First-principles data

- TiNbVW [F-43m]: PET-OMAD-S (machine-learned potential) mean atomic volume 15.5 Å³/atom
- tungsten dioxide (WO₂) [Fm3̄m]: HSE06 mean atomic volume 9.7 Å³/atom [measured: WO2 (P21/c): volume = 11.09 Å³/atom (diffraction)]
- InAl4SbAs4 [Imm2], at 6 GPa: PBEsol mean atomic volume 23.0 Å³/atom
- Sr₂Sc₃InO₈ [Cm]: HSE06 mean atomic volume 12.7 Å³/atom
- FrCsAt₂ [P4/mmm], -0.8% biaxial strain in the (001) plane: r²SCAN mean atomic volume 53.3 Å³/atom
- Ta₂NiAl₃ [P6₃/mmc]: HSE06 mean atomic volume 14.6 Å³/atom
- ordered InAs₀.₇₅Sb₀.₂₅ [P4̄m2]: r2SCAN+SOC mean atomic volume 30.1 Å³/atom
- CuHg₂AlSeS₃ [Cm]: PBEsol mean atomic volume 22.2 Å³/atom
- Sc₂SiS [R3̄m]: HSE06 mean atomic volume 19.1 Å³/atom
- ordered Zn₁.₅Cd₀.₅InPN₄ [P1]: HSE06 mean atomic volume 12.0 Å³/atom
- zinc-blende BeS [F-43m]: PET-OMAD-S (machine-learned potential) mean atomic volume 14.2 Å³/atom
- Zr₂MoPt [Fm3̄m]: PBEsol mean atomic volume 17.8 Å³/atom
- Ti₃CuZn₂ [P4/mmm]: r²SCAN mean atomic volume 15.0 Å³/atom
- Sc₃Pt₂In [P4/mmm]: HSE06 mean atomic volume 19.4 Å³/atom
- CuBiHfS₄ [Imma]: PBEsol mean atomic volume 21.4 Å³/atom
- LuPd₄In [F4̄3m]: LDA mean atomic volume 16.7 Å³/atom